Y$_2$Ge$_5$ (Pmmn), (100)-oriented surface, 7.8 Å thick film
functional: DFT-r2SCAN
work function: 3.6 eV

orthorhombic Bi2Se3 (Pnma)
functional: DFT-HSE06
volume: 30 Å³/atom
observed: volume = 28.11 Å³/atom (diffraction)

Nb$_4$WSi$_3$ (I4/mcm), (101)-oriented surface, 9.0 Å thick film
functional: HISS
computed band gap: 0.0 eV

Cd$_6$STe$_5$ (P3m1), point defect $\mathrm{Ag_{Cd}}$ (site 4 of 6), 1 of 18 replaced
functional: PBEsol+D3(BJ)
remark: doubtful: it includes the strain energy of another functional's geometry
substitution energy: 1.3 eV

ScRh$_3$B (Pm-3m), point defect $\mathrm{Rh_{i}}$[0], 35 atoms/cell
functional: DFT-PBEsol
density of states within about 0.4 eV of the Fermi level: 0.559 states/eV per atom

RhPd$_3$As$_8$ (R-3)
functional: DFT-r2SCAN
formation energy: -0.4 eV/atom

Tl$_2$MnSnCl$_6$ (R-3), (11-20)-oriented surface, 14.8 Å thick film
functional: DFT-HSE06
remark: not the ground state
ionization energy: 6.4 eV

Sr$_4$P$_2$ClBr (P2/m), point defect $\mathrm{Li_{i}}$[0], pure-element reservoirs, 32-atom supercell
functional: DFT-r2SCAN
formation energy: 1.1 eV

Co$_3$Ni (R-3m), (11-20)-oriented surface, 7.3 Å thick film
functional: r2SCAN+rVV10
net magnetic moment: 1.6 μB/atom

PtCu$_6$ (I4/mmm), point defect $\mathrm{V_{Pt}}$[0], Pt-rich environment, 35 atoms per supercell
functional: DFT-r2SCAN
formation energy: 1.6 eV

WPd$_3$ (I4/mmm)
functional: DFT-HSE06
remark: doubtful: it includes the strain energy of another functional's geometry
formation energy: 0.0 eV/atom

cubic perovskite potassium nickel trifluoride, point defect $\mathrm{Tl_{K}}$, 1 of 6 replaced
functional: DFT (LDA)
remark: doubtful: it includes the strain energy of another functional's geometry
substitution energy: 2.8 eV